According to PET-MAD-S 1.6+D3(BJ) (machine-learned potential), NaBaZrBiO$_{6}$ (space group F$\bar{4}$3m) (+1.2% biaxial strain in the (001) plane) has a volume of 15 Å³ per atom. At the PET-MAD-S 1.6 (machine-learned potential) level, Ga$_{4}$PAs$_{2}$Sb (space group Pm) shows a volume of 24 Å³ per atom. At the PET-MAD-S 1.6 (machine-learned potential) level, Nb6AsP5 (space group Cm) (+2% uniaxial strain along [001]) shows a volume of 16 Å³ per atom. At the PET-OMat-S (machine-learned potential) level, Ti$_{4}$Co$_{7}$Ge$_{6}$ (space group Im$\bar{3}$m) (at 1.5 GPa) shows a volume of 13 Å³ per atom. At the GGA-PBE level, WTa$_{2}$ (space group P$\bar{3}$m1) shows a volume of 17 Å³ per atom. At the GGA-PBE level, Ag$_{2}$CuGe (space group P3m1) (at 5 GPa) shows a volume of 16 Å³ per atom. At the GGA-PBEsol level, Zr5CrN6 (space group Pmmm) shows a volume of 11 Å³ per atom. Experimentally, BiTaO4 (Pnna) has a volume of 13.72 Å³/atom (diffraction). According to PW91, bismuth tantalate (space group I4$_{1}$/amd) has a volume of 16 Å³ per atom. According to optB86b-vdW, Al$_{4}$As$_{3}$N (space group P$\bar{4}$3m) has a volume of 19 Å³ per atom. According to GFN1-xTB (tight binding), GeSi$_{3}$ (space group P3m1) has a volume of 23 Å³ per atom. At the GGA-PBE level, GeInSbS4 (space group I-4m2) shows a volume of 23 Å³ per atom. At the GGA-PBEsol level, Si$_{2}$GeSn (space group Cm) (+0.5% biaxial strain in the (001) plane) shows a volume of 24 Å³ per atom. According to GGA-PBE, Ni$_{3}$Cu$_{3}$Sn$_{2}$ (space group R$\bar{3}$m) (at 10 GPa) has a volume of 13 Å³ per atom. At the BLYP level, Cr6BSnSi (space group P-6) shows a volume of 13 Å³ per atom. Experimentally, Nb (Im-3m) has a volume of 17.98 Å³/atom (diffraction). According to PET-OMat-S (machine-learned potential), ω-niobium has a volume of 19 Å³ per atom. At the GGA-PBE level, CuZn$_{2}$ScSe$_{4}$ (space group I$\bar{4}$2m) (-1% biaxial strain in the (001) plane) shows a volume of 24 Å³ per atom.